Within GGA-PBEsol, BeNa2F4 in No. 121 is found to have a calculated E_g^dir of 6.883 eV.
CdZn3S3Se in No. 8 was studied in r²SCAN, where its Hill-averaged shear modulus G_H equals 27.57 GPa, its Young's modulus (Voigt–Reuss–Hill average) equals 73.04 GPa, its VRH Poisson's ratio equals 0.325, its longitudinal wave velocity of the polycrystalline aggregate equals 4.782 km s⁻¹ and its polycrystalline shear wave velocity equals 2.437 km s⁻¹.
Sr2CuF6 in No. 64 (-1% [100] uniaxial strain) was studied in r²SCAN, where its cell volume per atom equals 14.9 Å³ per atom. When unstrained Sr2CuF6 (Cmce) is measured, the volume is 14.88 Å³/atom (diffraction).
Within r²SCAN, Cu2GeS3 in Imm2 (+4.5% biaxial strain in the (100) plane) is found to have a cell parameter a of 3.616 Å, a lattice constant b of 11.60 Å, a unit-cell parameter c of 5.515 Å, a theoretical density of 4.248 g cm⁻³, an average nearest-neighbour interatomic distance of 2.291 Å and a shortest Ge–X distance (X in the first shell) of 2.247 Å. Experimentally, unstrained Cu2GeS3 (tetragonal) has a density of 4.45 g/cm³.